* BaFe2Ge2 (space group I4/mmm): DFT (r2SCAN) mass per unit volume 6.04 g/cm^3, formation energy ΔEcp relative to the most competing phases 149 meV/atom, energy of cohesion 4.06 eV/atom, DOS(EF) 0.16 per eV per atom
* trigonal gadolinium zinc aluminum germanide GdZnAlGe2 (space group P3m1): DFT (r2SCAN) magnetic moment 0.00 μB/atom
* cubic scandium palladium antimonide Sc4Pd3Sb4 (space group P-43m): DFT (PBE) mass per unit volume 6.58 g/cm^3, formation energy ΔEcp relative to the most competing phases 45 meV/atom, energy of cohesion 4.46 eV/atom, DOS(EF) 0.13 per eV per atom
* KLi5S3 (space group C2/m): DFT (PBE) magnetic moment 0.00 μB/atom
* monoclinic Ge2SiSe3 (space group Cm): r2SCAN+rVV10 atomic volume 22.3 Å³/atom
* hexagonal bismuth oxyfluoride (space group P63mc): DFT (r2SCAN) atomic volume 14.1 Å³/atom; vs expt.: BiOF (P4/nmm): volume 14.66 Å³/atom (diffraction)
* cubic sodium strontium chromium hydride NaSrCrH6 (space group F-43m): DFT (r2SCAN) E_form -0.39 eV/atom
* trigonal ordered Cs0.5K0.5H (space group P3m1): hybrid DFT (HSE06) calculated minimum direct energy gap 3.87 eV
* PbHgTe2 (space group Pnma): r2SCAN+rVV10 rigidity modulus 12 GPa, Young's modulus 32 GPa
* monoclinic LaTeI (space group P21/c): hybrid DFT (HSE06) calculated band gap Eg 2.26 eV
* hexagonal thallium tetrathiophosphate (space group P63): DFT (r2SCAN) magnetic moment 0.00 μB/atom
* trigonal Ti4Co9Be5 intermetallic (space group P-3m1): DFT (r2SCAN) calculated band gap Eg 0.00 eV
* rhombohedral rubidium plutonium fluoride Rb2PuF6 (space group R-3m): r2SCAN+rVV10 bulk modulus B 18 GPa
* trigonal barium platinum titanium selenide Ba2PtTiSe6 (space group P-3m1): r2SCAN+rVV10 atomic volume 26.0 Å³/atom
* monoclinic calcium ferrite (space group Cc): DFT (PBE) atomic volume 15.3 Å³/atom
* rhombohedral GdHBr (space group R-3m): r2SCAN+rVV10 mass per unit volume 6.33 g/cm^3, formation energy ΔEcp relative to the most competing phases -49 meV/atom, energy of cohesion 4.12 eV/atom, DOS(EF) 0.11 per eV per atom
* monoclinic TiCrSiO5 (space group C2/c): r2SCAN+U largest altermagnetic band splitting 0.51 eV, avg. altermagnetic splitting ΔE_avg 0.175 eV
* trigonal Li2BaMgP2O8 (space group P-3): hybrid DFT (HSE06) magnetic moment 0.00 μB/atom
* Li7NS2 (space group P-3m1): DFT (PBE) mass per unit volume 1.62 g/cm^3, formation energy ΔEcp relative to the most competing phases 92 meV/atom, energy of cohesion 3.14 eV/atom
* tetragonal calcium sulfate (space group P42nm), ISPIN = 1: DFT (r2SCAN) E_form -2.17 eV/atom; vs expt.: CaSO4 (anhydrite, Cmcm): formation enthalpy -1434.5 kJ/mol (298 K)
* monoclinic manganese chromium oxide MnCr5O16 (space group P21/c): r2SCAN+U mass per unit volume 3.16 g/cm^3, formation energy ΔEcp relative to the most competing phases 40 meV/atom
* orthorhombic manganese cobalt hydride MnCo2H3 (space group Immm): DFT (r2SCAN) mass per unit volume 7.12 g/cm^3, energy of cohesion 3.24 eV/atom, DOS(EF) 0.37 per eV per atom
* orthorhombic vanadium(III) oxychloride (space group Pmmn): r2SCAN+rVV10 rigidity modulus 29 GPa, Young's modulus 71 GPa
* LiMg2AlTe4 (space group Pc): hybrid DFT (HSE06) calculated minimum direct energy gap 3.07 eV, calculated electronic band gap Eg with SOC included 2.80 eV, mass per unit volume 3.87 g/cm^3, formation energy ΔEcp relative to the most competing phases 6 meV/atom